M'-YTaO4 (P2/c), +1% uniaxial strain along [010] by PBE -> atomic volume 12.7 Å³/atom [experiment: unstrained YTaO4 (P2/c): volume = 12.25 Å³/atom (diffraction)]
SnSi2 (I-4m2), +0.8% biaxial strain in the (110) plane by GFN1-xTB (tight binding) -> lowest optical phonon frequency at Γ (imaginary shown as negative) 38.27 cm^-1
ordered In₀.₇₅Ga₀.₂₅S, isolated sheet, under an in-plane biaxial strain of +0.5% by HSE03 (remark: doubtful) -> electron affinity 4.21 eV
ordered Hf₀.₅Zr₀.₅W₂ (F4̄3m, #216) by PBE -> density of states N(E) averaged over approximately EF ± 0.2 eV 0.427 states/eV per atom
Sc2Sb2S3Te3 (C2/m) by HSE06 (remark: doubtful: the step to a band edge, which was taken from another method's bands, may not hold here) -> calculated min. direct gap 0.970 eV
TiCoNiAl (P4mm) by PBEsol (remark: doubtful) -> atomic volume 12.3 Å³/atom
Sn₂Si₄C₃Ge₃ (Cm, #8), under biaxial strain of -2.4% in the (010) plane by r2SCAN -> a 18.64 Å, lattice parameter b 3.618 Å, lattice parameter c 5.876 Å, density 5.060 g/cc, average nearest-neighbor distance ⟨dNN⟩ 2.066 Å, smallest first-neighbour distance of carbon 1.871 Å
Ti₃Mn₃InSb (Amm2, #38), under biaxial strain of +0.8% in the (001) plane by PBEsol (remark: doubtful) -> maximum distance from Ti to its first-shell neighbors 3.167 Å, ε⊥ (normal to the (001) plane) -0.551 %